DFT results

rutile ruthenium dioxide by GFN1-xTB (tight binding) -> V/N 11 Å³ per atom [observed: volume = 10.45 Å³/atom (diffraction)]
Cd2TeSe (P-4m2), -3% biaxial strain in the (001) plane by DFT-PBE -> min. optical phonon freq. at Γ (imag. as negative) 35.82 cm⁻¹
ordered SnSe$_{0.2}$Te$_{0.8}$ (R$\bar{3}$m, No. 166), (0001) biaxial strain, ε = +1% by DFT-PBEsol -> V/N 30 Å³ per atom
LiLaCdSb2 (Pmmm) by DFT-PBEsol -> bulk modulus B 53 GPa
NaLiNb$_2$O$_6$ (R3, No. 146) by DFT-PBEsol -> V/N 12 Å³ per atom
cubic perovskite strontium titanate, +1.5% biaxial strain parallel to (111), zero out-of-plane strain by rigid-ion Morse (force field) -> E$_{strain}$ 6.849 meV per atom, avg. in-plane stress (+ = tension) 5.846 GPa
PbGe7 (Pmm2) by PBE+rVV10L -> D(E) averaged from about 0.2 eV below to about 0.2 eV above E$_F$ 0.095 states/eV per atom
HfTi$_3$VN$_5$ (Cm, No. 8), (100) biaxial strain, ε = +1% by DFT-r2SCAN -> a 9.979 Å, b lattice parameter 3.067 Å, lattice parameter c 7.509 Å, crystal density 7.379 g cm⁻³, average nearest-neighbor distance 2.076 Å, shortest Hf nearest-neighbour distance 2.131 Å
CuAu-ordered GaP$_{0.5}$As$_{0.5}$ (P$\bar{4}$m2, No. 115), (001) biaxial strain, ε = -3% by DFT-r2SCAN -> min. optical phonon freq. at Γ (imag. as negative) 89.39 cm⁻¹
zincblende aluminum arsenide by HSE06@PBE -> calculated minimum direct energy gap 2.805 eV [observed: smallest direct gap = 2.9 eV (300 K)]
HfSSe, two-dimensional structure, biaxial in-plane strain ε = +1.6% by WC -> calculated minimum direct energy gap 1.579 eV
Gd2RuMnO6 (Fm-3m), on the lattice of La2RuMnO6 by DFT (LDA) -> average nearest-neighbor distance 2.045 Å, mean distance between the gadolinium site and the 12 closest atoms 2.711 Å
MgCoO2 (Pmn21), -1% biaxial strain in the (010) plane by PBE+U -> total magnetic moment per atom 0.8 μB per atom
KMgSb (P4/nmm, No. 129), (001) biaxial strain, ε = -3% by DFT-PBEsol (remark: doubtful: the result may have an error that comes from the set-up or the analysis) -> electron effective mass 0.23 m_0
Mg2Zn3O5 (R3m), -3% uniaxial strain along [0001] by mBJ -> m$_h$* (harmonic average over directions) 1.405 m_0
ordered Ge$_{0.125}$Si$_{0.875}$ (Amm2, No. 38), lattice fixed to that of SnSi$_7$ by DFT-r2SCAN -> min. optical phonon freq. at Γ (imag. as negative) 103.7 cm⁻¹